DFT results

1. Ir5Au in P4/mmm: PET-OMAD-S (machine-learned potential) V/N 15 Å^3/atom
2. Fe2Si in P-3m1, +0.8% axial strain in the [0001] direction: SevenNet-l3i5 (machine-learned potential) V/N 11 Å^3/atom
3. InGaP2 in Pmm2: OFR2 V/N 19 Å^3/atom
4. pyrochlore Gd2Sn2O7: PBEsol V/N 13 Å^3/atom
5. CdSnSTe in P1: PET-OMat-S (machine-learned potential) V/N 28 Å^3/atom
6. GaAl4As4Sb in Imm2, +1.5% biaxial strain in the (001) plane: r2SCAN V/N 24 Å^3/atom
7. RbCaCO3F in P-6m2: PBEsol V/N 15 Å^3/atom [lab value: RbCaCO3F (P-62m): volume = 15.51 Å³/atom (293 K, diffraction)]
8. TaNb4Ru5 in P2/m, +2.4% axial strain in the [001] direction: PET-OMat-S (machine-learned potential) V/N 16 Å^3/atom
9. Al3P2As in P3m1: LDA V/N 21 Å^3/atom
10. Au5Al in P4/mmm, +0.8% isotropic strain within the (001) plane: PBEsol V/N 17 Å^3/atom
11. Mg2Y2O5 in P63/mmc: PBEsol V/N 14 Å^3/atom
12. Ni3AgCuGa3 in Pmm2, -0.75% isotropic strain within the (100) plane: PBEsol V/N 13 Å^3/atom